DFT results

Sn3GaPd2Sc3 in P-6 by PBEsol => volume per atom 19.6 Å3/atom
PdCo in Pmma, under biaxial strain of -3% in the (001) plane by SevenNet-l3i5 (machine-learned potential) => volume per atom 13.2 Å3/atom
Cu2MgO3 in Cmmm by MACE-MPA-0 (machine-learned potential) => volume per atom 10.5 Å3/atom [experiment: Cu2MgO3 (Pmmn): volume = 9.94 Å³/atom (diffraction)]
Cu3VZr2 in P4/mmm by PBEsol => volume per atom 15.2 Å3/atom